DFT results

| Formula | Symmetry | Case | Functional | Remark | Result | experiment |
|---|---|---|---|---|---|---|
| barium yttrium oxide (BaY₂O₄) | Fd3̄m | - | HSE06 | - | theoretical VBM–CBM gap 4.8 eV | - |
| SrNiF₆ | R3̄ | - | CHGNet 0.3.0+D3(BJ) (machine-learned potential) | - | atomic volume 13 Å3/atom | SrNiF6 (R-3m): volume 12.02 Å³/atom (diffraction) |
| CaGeF₆ | R3̄ | - | r2SCAN | - | C33 51.07 GPa; C44 34.79 GPa; Poisson's ratio (Hill) -0.001; longitudinal sound speed in the polycrystalline material 3.295 km s⁻¹; transverse acoustic velocity vT in polycrystalline form 2.331 km s⁻¹; Debye temperature from elastic wave velocities 309.8 K | - |
| SnPb₂CGe₂ | I4̄m2 | shear strain of +1.8% between the [001] and [110] directions | r2SCAN | - | density of electronic states g(E) within roughly 0.2 eV on either side of the Fermi level 0.234 states/eV per atom; strain-induced change in total energy 0.971 meV atom⁻¹; shear stress component 0.652 GPa | - |
| CsKScInCl₆ | R3 | - | PBEsol | - | theoretical minimum direct band gap 2.646 eV | - |
| HgMn₃SeTe₃ | P3m1 | in the HgZn₃SeTe₃ lattice | PBEsol | without LO-TO splitting | highest Γ-point phonon frequency 236 cm-1 | - |
| CoAlF₆ | R3̄ | - | r2SCAN | - | atomic volume 11 Å3/atom | - |
| SrCaLa₂Rh | P4/mmm | - | MACE-MPA-0 (machine-learned potential) | - | enthalpy of formation -0.3 eV per atom | - |